Simulation summary

| crystal | symmetry | case | method | result | observed |
|---|---|---|---|---|---|
| Sc2AlInGa2N6 | C2 | - | SevenNet-l3i5 (machine-learned potential) | bulk modulus 182 GPa | - |
| MoNb | Cmm2 | - | r2SCAN meta-GGA | a-axis length 3.214 Å; b-axis lattice constant 4.583 Å; unit-cell edge length c 13.61 Å | - |
| In$_3$As$_2$Sb | I$\bar{4}$m2 | (100)-oriented surface, 4.4 Å film | r2SCAN meta-GGA | average nearest-neighbor distance ⟨d$_{NN}$⟩ 2.632 Å; geometric slab thickness excluding atomic radii 3.635 Å; shortest interatomic distance 2.584 Å | - |
| Ag (silver) | - | (111)-oriented surface, 9.6 Å film | DFT-LDA | calculated energy band gap 0.0 eV | bulk Ag (Fm-3m): band gap 0 eV (a metal, no gap) |
| thortveitite-type indium germanate | C2/m | substitutional Pb on the In site, 1 in 6 | PET-OMat-S (machine-learned potential) | substitution energy E$_{sub}$ 1.8 eV | - |
| Pb$_6$S$_3$Se$_2$Te | C2/m | (100)-oriented surface, 6.4 Å film | DFT (PBEsol) | surface energy σ 0.6 J m⁻² | - |
| ordered Ga$_{0.6}$Al$_{0.4}$P$_{0.2}$As$_{0.8}$ | R3m | - | DFT-LDA | elastic stiffness c13 37.24 GPa; elastic stiffness c33 155.9 GPa; elastic stiffness c44 40.78 GPa; Poisson's ratio from the Hill-averaged bulk and shear moduli 0.249; H$_V$ (empirical estimate) 6.987 GPa | - |
| SiO$_2$ (silica) | Cc | - | DFT-LDA | atomic volume 15 Å³ per atom | volume 14.65 Å³/atom (diffraction) |